Simulation summary

In5Li6Sn (P3m1, #156) by r²SCAN+D3(BJ) → mean density of states in a window of roughly ±0.4 eV centred on E_F 0.297 states/eV per atom
Br2Cl2NaSb (Pm, #6), +2% (100) biaxial strain by r²SCAN+D4 → calculated direct gap E_g,dir 2.349 eV
2H-BaMnO3 (P63/mmc, #194), magnetic ordering: ferromagnetic by LAK → magnetic moment 0.60 Bohr magnetons per atom
FeO (Fm-3m) by GGA-PBE → mean density of states in a window of roughly ±0.2 eV centred on E_F 0.606 states/eV per atom, Fermi velocity averaged over the Fermi surface 3.220 10⁵ m/s, spin polarization P close to the Fermi level -98.98 %, maximum local spin moment 3.441 μB [measured: ordered moment 4.03 μB (for Fe, for the composition Fe₀.₉₉O, at 8 K, by neutron diffraction, on a powder)]
GeO6Si2 (C2, #5), uniaxial [001] strain of -1.2% by GGA-PBEsol → maximum distance from Si to its first-shell neighbors 1.631 Å, average transverse strain 0.273 %
Fe2K4O5Rb2 (C2/m, #12) by PBE+U → formation enthalpy -1.49 eV per atom
Br2Co, two-dimensional crystal by HSE → calculated energy gap 3.24 eV
O5SnW (Pmc21, #26) by r²SCAN → lowest q = 0 optical phonon frequency ν_opt (minus sign if imaginary) 38.48 1/cm, mean high-frequency relative permittivity 3.582, long-wavelength refractive index n_∞ averaged over polarisation directions 1.893
Sn2SSe (R-3m) by SevenNet-0 (machine-learned potential) → compression modulus 51 GPa
SrMgBr4 (R-3m) by LDA (VWN) → m_h* (harmonic average over directions) 1.132 m_e
Ga4SbAs3 (P-43m) by GFN1-xTB (tight binding) → compression modulus 56 GPa
ordered GaP0.2As0.8 (R3m, #160) by r²SCAN+D3(BJ) → electron effective mass 0.08 m_e
GeHfN8Si4 (F-43m, #216) by GFN1-xTB (tight binding) → modulus of rigidity (Hill average) 104.5 GPa, VRH Young's modulus 265.8 GPa, elastic tensor component C11 305.0 GPa, elastic tensor component C12 137.5 GPa, elastic tensor component C44 121.3 GPa
Hf2O6PbSr (P4/mmm, #123) by MACE-MPA-0 (machine-learned potential) → volume per atom 14.3 Å³ per atom
BiBr6Cs2Li (P4/mmm, #123), constrained to the Cs2LiBiI6 lattice by GGA-PBE → calculated direct gap E_g,dir 0.728 eV
Ca3F8Pb (Cmmm, #65), biaxially strained by +3% in the (001) plane, cell otherwise fixed by HSE06@PBE → calculated direct gap E_g,dir 6.424 eV